First-principles data

[the Boltzmann equation for a metal (on r2SCAN's electron-phonon coupling, with PBEsol's spin-orbit correction)] Sc3BiSb2 (space group P63/mmc): electronic mean free path ℓ at T = 300 K from r²SCAN, with any spin–orbit coupling correction included = 17.5 nm, phonon contribution to the electrical resistivity at 300 K = 29.75 μΩ cm, 300 K resistivity of 8-nm-wide square nanowires from r2SCAN, corrected for spin-orbit interaction where applicable = 64.0 μΩ cm, r2SCAN Drude scattering time τ of electrons at 300 K, including any SOC correction = 32.8 fs, ratio of worst-direction to best-direction resistivity in r2SCAN, after any SOC correction = 2.12, ρ_ph(300 K) along the best-conducting direction (r2SCAN, SOC-corrected where applicable) = 24.52 μΩ cm
[r²SCAN] triclinic Mo2O4Rb (space group P1): magnetic moment = 0.0 Bohr magnetons per atom
[r²SCAN] La4Ga6O15 (space group Cm): bulk modulus = 123 GPa
[r²SCAN] Tb4Ga2O9 (space group P21/c): κ_ph,a (300 K, r2SCAN BTE) = 2.85 W/m-K, lattice thermal conductivity along the b axis at 300 K (BTE, r2SCAN) = 2.53 W/m-K, lattice contribution to the c-axis thermal conductivity at 300 K from Boltzmann transport theory at the r2SCAN level = 2.50 W/m-K, phonon mean-free-path at a normalised accumulated thermal conductivity of 0.5 at 300 K (Peierls–Boltzmann equation, r²SCAN) = 52.4 nm, isotope-pure κ_ph at T = 300 K, averaged over directions (BTE, r2SCAN) = 2.58 W/m-K, 4-phonon to total scattering rate ratio for heat-carrying modes (phonon BTE, r2SCAN, 300 K) = 9.0 %
[the bands' velocities (r2SCAN, with PBEsol's spin-orbit correction)] ReB2-type WB2 (space group P63/mmc), spin-orbit: if heavy: ħω_p (r2SCAN, incl. any SOC correction) = 3.15 eV
[r2SCAN+rVV10] orthorhombic ordered Hf2W0.5Mo0.5Te2 (space group Cmmm): shear modulus μ = 36 GPa, Young's modulus E = 90 GPa
[r2SCAN+U] Sm2Gd2Cu2TiO10 (space group P21/c) (remark: without LO-TO splitting): highest phonon wavenumber at q = 0 (without LO–TO splitting) = 729 cm-1
[r2SCAN+U] MoO3 (space group P63/m): average volume per atom = 15 A^3/atom; vs measured: MoO3 (Pnma): volume 12.68 Å³/atom (293 K, diffraction)
[DD-r2SCANH with spin-orbit coupling] rhombohedral O5Sc2Zn2 (space group R3m): calculated electronic band gap = 5.3 eV
[r2SCAN+rVV10] cubic thallium arsenic selenide (space group P2_13): ρ = 7.54 g/cm^3, E_compound − E_competing phases = -29 meV/atom, energy of cohesion = 2.98 eV/atom; vs measured: Tl3AsSe3 (R3m): density 7.7 g/cm³
[r2SCAN+U] hexagonal iron oxyfluoride (space group P-6m2): heat of formation = -2.0 eV/atom
[G0W0@HSE06 with spin-orbit coupling] monoclinic ordered GeSe0.8S0.2 (space group C2/m): signed inversion gap at the G0W0 level (negative when bands are inverted) = 0.09 eV, energy margin of the class assignment at the G0W0 level = 0.09 eV
[r²SCAN] hexagonal IrSn (0001) (space group P-62m): surface energy σ = 1.2 J m-2
[GGA-PBEsol] Ti2ReSi (space group Ama2): bulk modulus = 205 GPa
[r²SCAN] cubic FGe4In4O13 (space group F-43m): heat of formation = -1.8 eV/atom
[the bands' velocities (r2SCAN, with PBEsol's spin-orbit correction)] tetragonal hafnium silicon telluride (space group I4/mmm), spin-orbit: if heavy: ħω_p (r2SCAN, incl. any SOC correction) = 2.88 eV